We ran r2SCAN meta-GGA on WNbSc2CN3 (space group P3m1) and found that its density ρ is 8.14 g/cm^3, its decomposition energy (negative if stable) is 82 meV/atom, its crystal binding energy relative to isolated atoms is 7.00 eV atom⁻¹ and its DOS at EF is 0.01 per eV per atom.
We ran r²SCAN+rVV10 on MgPbGe2O6 (space group P-3) and found that its density ρ is 6.35 g/cm^3, its decomposition energy (negative if stable) is 13 meV/atom and its crystal binding energy relative to isolated atoms is 5.05 eV atom⁻¹.
When CrI2 (space group I41/amd) is calculated with r²SCAN+rVV10, the average volume per atom is 33.2 Å³/atom. Measurements on CrI2 (Cmc21) find a volume of 33.43 Å³/atom (diffraction).
We ran r²SCAN+rVV10 on niobium oxide dibromide (NbOBr2) (space group C2) and found that its total magnetic moment per atom is 0.00 μB/atom.
When Au8Sc (space group I4/mmm) is calculated with r2SCAN meta-GGA, the density ρ is 16.81 g/cm^3, the crystal binding energy relative to isolated atoms is 3.76 eV atom⁻¹ and the DOS at EF is 0.40 per eV per atom.
We ran r2SCAN meta-GGA on Nb2ZrB2 (space group P4/mbm) and found that its E_form is -0.57 eV atom⁻¹.
We ran HSE06 hybrid DFT on Nb2O5 (space group Cmm2) and found that its theoretical minimum vertical gap between the valence and conduction bands is 4.34 eV. In experiments on Nb2O5 (orthorhombic, Pbam), the band gap is 3.5 eV.
We ran DFT (PBE) on LiMnCrS4 (space group Imma) and found that its maximum on-site magnetic moment is 2.93 μB, its magnetic polarization J is 0.56 T, its absolute spin polarisation at the Fermi level is 28 % and its energy of the lowest non-ferromagnetic order relative to the ferromagnetic state is 1.6 meV per magnetic atom.
When AlGaTe2 (space group Cm) (gap: HSE06, wavelength: 589, thickness: 500) is calculated with r²SCAN+rVV10 with independent particles and HSE06's gap, at long wavelengths, the index of refraction n(λ → ∞) at the independent-particle level is 2.84 and the Δn(ω→0) in the IPA is 0.093.
When ZnSrAs2 (space group Pnma) is calculated with r2SCAN meta-GGA, the E_form is -0.83 eV atom⁻¹.
When AgLiTe (space group F-43m) is calculated with r2SCAN meta-GGA, the density ρ is 5.60 g/cm^3, the decomposition energy (negative if stable) is 11 meV/atom and the crystal binding energy relative to isolated atoms is 2.88 eV atom⁻¹.
When TlAuLa2 (space group Pmma) is calculated with r2SCAN meta-GGA, the total magnetic moment per atom is 0.00 μB/atom.